Computed values

Q: What does HSE06+D3 give for SnI3 (tin iodide) (R-3, #148)?
A: The volume is 52.5 Å³ per atom.

Q: What does GGA-PBEsol give for NiZnAs (nickel zinc arsenide) (Pmn21, #31)?
A: The calculated band gap is 0.00 eV.

Q: What does vdW-DF3-opt1 give for CuAg2Se (copper silver selenide) (C2/m, #12)?
A: The density of states within about 0.2 eV of the Fermi level is 0.245 states/eV per atom.

Task: estimate the DFT-LDA result for the Sc-Os compound ScOs2 (Fd-3m, #227).
Answer: density of states within about 0.2 eV of the Fermi level 0.947 states/eV per atom, shear modulus (Hill average) 51.99 GPa, Young's modulus (Hill average) 146.4 GPa, elastic constant C11 290.7 GPa, elastic constant C12 250.0 GPa and elastic constant C44 95.51 GPa

Q: What does PBEsol+SOC give for PrCoC2 (praseodymium cobalt carbide) (Cc, #9)?
A: The net moment is 0.46 μB per atom.

Q: What does r²SCAN give for the Ta-W-Rh compound TaW2Rh (Fm-3m, #225)?
A: The volume is 16.0 Å³ per atom.

Task: estimate the HSE result for CoNiInSb (cobalt nickel indium antimonide) (Pmma, #51) (under biaxial strain of -3% in the (100) plane).
Answer: calculated band gap 0.00 eV

Task: estimate the r²SCAN result for the Ni-Zn-Ga compound Ni9ZnGa2 (P4/mmm, #123).
Answer: density of states within about 0.4 eV of the Fermi level 0.734 states/eV per atom, spin polarisation near the Fermi level -52.58 % and largest spin moment on one atom 0.480 μB

In the lab, K2PtI6 (P4/mnc) shows an optical gap of 1.36 eV (powder).
Task: estimate the rSCAN result for potassium iodoplatinate (P4/mnc, #128).
Answer: calculated band gap 1.02 eV

Q: What does DFT-LDA give for Sr3ZnS4 (P4/mmm)?
A: The mean electron mass is 0.25 electron masses.

Q: What does MS2 give for Fe2Pt7 (P-31m)?
A: The density of states within about 0.2 eV of the Fermi level is 0.814 states/eV per atom, the spin polarisation near the Fermi level is -21.04 % and the largest spin moment on one atom is 3.251 μB.

Q: What does r2SCAN+rVV10 give for TiVB2 (titanium vanadium boride) (Amm2, #38) (remark: doubtful: it includes the strain energy of another functional's geometry)?
A: The energy of formation is -0.90 eV per atom.

Task: estimate the optB88-vdW result for Cu2HfP2 (copper hafnium phosphide) (P-3m1, #164) (under biaxial strain of -1% in the (0001) plane).
Answer: volume 15.3 Å³ per atom

Q: What does r²SCAN give for Y2WMoSi2C (Cm) (+2% uniaxial strain along [001])?
A: The longest distance from C to its first shell of neighbours is 2.016 Å and the mean transverse strain is -0.577 %.

Q: What does r²SCAN give for KTaO3 (Pm-3m) (remark: doubtful)?
A: The hole mass (harmonic mean over directions) is 1.471 m_e.

Q: What does GGA-PBEsol give for the Mg-Sc-Co compound Mg2Sc2Co (I4/mmm, #139)?
A: The density of states within about 0.2 eV of the Fermi level is 0.601 states/eV per atom, the spin polarisation near the Fermi level is -0.69 %, the shear modulus (Hill average) is 23.40 GPa, the Young's modulus (Hill average) is 61.68 GPa, the elastic constant C11 is 115.6 GPa and the elastic constant C12 is 24.63 GPa.

Q: What does GFN1-xTB (tight binding) give for Ge3Sn8C (P3m1, #156) (under biaxial strain of -1.5% in the (0001) plane)?
A: The energy relative to the unstrained cell is 3.476 meV/atom and the mean in-plane stress, positive in tension is -1.393 GPa.

Measurements on Bi2Te2S (R-3m) find a = 4.238, c = 29.589 Å (tetradymite) and a density of 7.3 g/cm³ (tetradymite).
Q: What does HSE06+D3 give for tetradymite (Bi2Te2S)?
A: The lattice constant a is 4.239 Å, the lattice constant c is 30.31 Å, the density is 7.448 g/cm³, the mean distance to the nearest neighbour is 3.005 Å, the shortest distance from Te to its first shell of neighbours is 3.016 Å and the longest distance from Te to its first shell of neighbours is 3.016 Å.

Q: What does LC-ωPBE give for LaBa2SbO6 (Fm-3m, #225) (same cell size and shape as Ba2DySbO6)?
A: The calculated smallest direct gap is 11.55 eV.

Q: What does r2SCAN+D3(BJ)-ATM give for BaOsF6 (R-3m) (at 2.5 GPa)?
A: The volume is 14.1 Å³ per atom.

Task: estimate the GGA-PBEsol result for Mn4Pd8MgGaBi2 (C2/m).
Answer: density 10.31 g/cm³, mean distance to the nearest neighbour 2.629 Å, lattice constant a 15.16 Å, lattice constant b 4.400 Å, lattice constant c 7.731 Å and β of the conventional cell 98.62 °

Q: What does HSE give for RbKNaP (rubidium potassium sodium phosphide) (P63mc, #186)?
A: The mean electron mass is 0.17 electron masses.

Task: estimate the MS0 result for La2GaAl4Si (lanthanum gallium aluminum silicide) (Amm2, #38).
Answer: energy of formation -0.49 eV per atom

Q: What does r²SCAN give for AgCaAsS4 (C2, #5)?
A: The volume is 26.2 Å³ per atom.